Calculations on MgPb4Se5 in C2/m, no. 12 with r²SCAN yield an enthalpy of formation of -0.81 eV per atom.
Calculations on CaAu2Ge2 in I4/mmm, no. 139 with r2SCAN-L yield an enthalpy of formation of -0.39 eV per atom.
Calculations on Cs2PtF2Br2 in Pmm2 with HSE yield an atomic volume of 33.0 Å³ per atom.
Calculations on LT-TiPtGe (+0.75% uniaxial strain along [110]) with GW (G₀W₀@HSE06) yield a calculated band gap of 1.43 eV.
Calculations on TaOsFeZn in Imm2, no. 44 with GGA-PBEsol yield a lattice constant a of 4.268 angstrom, a unit-cell edge length b of 4.268 angstrom, a unit-cell edge length c of 6.032 angstrom, a ρ of 14.88 g/cm3, a mean distance to the closest neighbouring atom of 2.613 angstrom and an Os–neighbour distance averaged over the 8 closest atoms of 2.613 angstrom.
Calculations on RuAl2 in Fddd (-1% biaxial strain in the (001) plane) with GGA-PBEsol yield a softest optical mode frequency at q = 0 (negative if unstable) of 135.6 cm^-1.
Calculations on Cu2GeS3 in Imm2, no. 44 with HSEsol yield an atomic volume of 18.0 Å³ per atom.
With PET-OMAD-S (machine-learned potential), we obtain for GaB2As2Sb in Imm2, no. 44 a softest optical mode frequency at q = 0 (negative if unstable) of 86.56 cm^-1.
With rev-vdW-DF2, we obtain for Ti2VPt in P4/mmm, no. 123 an atomic volume of 15.1 Å³ per atom.
With revPBE0+SOC, we obtain for Mg5S3SeTe in Imm2, no. 44 an atomic volume of 25.8 Å³ per atom.
With r2SCAN+rVV10, we obtain for ZrAs2O6F2 in P-3m1, no. 164 (at 6 GPa) a calculated direct gap Eg,dir of 4.370 eV.
With HSE, we obtain for L12 ZrPt3 (+0.75% biaxial strain in the (001) plane) a density of electronic states g(E) within roughly 0.2 eV on either side of the Fermi level of 0.100 states/eV per atom, a strain energy of 2.009 meV/atom and a half-trace of the in-plane stress tensor (compression negative) of 2.638 GPa.
Calculations on wolframite-type ScTaO4 in P2/c, no. 13 (+1% uniaxial strain along [100]) with GGA-PBEsol (remark: without LO-TO splitting) yield a highest Γ-point phonon frequency of 813 cm^-1.
With GGA-PBEsol, we obtain for PdNi2Sn in P4/mmm a bulk elastic modulus of 185 GPa.
Calculations on YTeH in C2/m, no. 12 with HSE yield a calculated band gap of 0.89 eV.
With GGA-PBEsol, we obtain for Hf4N2AsTe in P-6m2, no. 187 a softest optical mode frequency at q = 0 (negative if unstable) of 71.35 cm^-1, a phonon-limited basal-plane resistivity at 300 K of 34.39 μΩ cm, a phonon contribution to the c-axis resistivity at 300 K of 24.05 μΩ cm, an electron-phonon coupling parameter of 0.447 and an electron mean free path at 300 K of 6.071 nm.
With TASK, we obtain for Cd2Mg2SeTe3 in P3m1, no. 156 (+4.5% shear strain between [1-100] and [11-20]) a calculated direct gap Eg,dir of 2.600 eV.
Calculations on ReAlSi in P4/nmm with PET-OMAD-S (machine-learned potential) yield an atomic volume of 13.5 Å³ per atom.
Calculations on NbB4 in C2/m, no. 12 with GGA-PBEsol (remark: doubtful: it relaxed to a cell whose proportions differ from the given one's by over 8%) yield an atomic volume of 9.0 Å³ per atom.
Calculations on Li3PO4 in I-42m, no. 121 with GGA-PBEsol (remark: without LO-TO splitting) yield a highest Γ-point phonon frequency of 988 cm^-1. Experimentally, Li3PO4 (Pnma) has a highest zone-centre phonon of 1153 cm⁻¹ (powder, infrared absorption).
With HSE, we obtain for Ni3PdAg in C2/c, no. 15 a calculated band gap of 0.00 eV.
Calculations on Mg2Zr2Au2AgZn in P-4m2, no. 115 with rVV10 yield a density of electronic states g(E) within roughly 0.2 eV on either side of the Fermi level of 0.316 states/eV per atom.
With MACE-MPA-0+D3(BJ) (machine-learned potential), we obtain for SrOCl in C2/m an enthalpy of formation of -2.47 eV per atom.
Calculations on Nb2MoPt in Fm-3m, no. 225 with LDA (remark: without LO-TO splitting) yield a highest Γ-point phonon frequency of 206 cm^-1.
Calculations on Mg2Zn2STe3 in Pmm2, no. 25 with MACE-MPA-0 (machine-learned potential) yield an enthalpy of formation of -0.76 eV per atom.
With r²SCAN, we obtain for BaTi2Ir2 in I4/mmm, no. 139 a density of electronic states g(E) within roughly 0.2 eV on either side of the Fermi level of 0.944 states/eV per atom.
Calculations on Ga3TeSe2 in Cm, no. 8 (+1% biaxial strain in the (001) plane, other dimensions held) with rVV10 (remark: without LO-TO splitting) yield a highest Γ-point phonon frequency of 275 cm^-1.
Calculations on GaAlN2 in P3m1, no. 156 (at 9 GPa) with PET-OMAD-S (machine-learned potential) yield a direction-averaged lattice contribution to the thermal conductivity at 300 K of 191.8 W m-1 K-1, a κL (⊥ c, 300 K) of 221.1 W m-1 K-1, a c-axis lattice thermal conductivity at 300 K of 133.3 W m-1 K-1 and a Tr(κL)/3 at 300 K with zero isotopic mass variance of 212.0 W m-1 K-1.
With HSE, we obtain for SnGeO4 in I-4m2 (at 15 GPa) a calculated direct gap Eg,dir of 4.670 eV.
With r²SCAN, we obtain for Ba2ScO3F in P4/nmm (on the lattice of Ba2YO3F) a static dielectric constant ε0 of 42.2.
With r2SCAN+rVV10, we obtain for CrFe4Cu in F-43m an atomic volume of 12.9 Å³ per atom.
With r2SCANh, we obtain for In3GaSb4 in Amm2, no. 38 a calculated direct gap Eg,dir of 0.294 eV.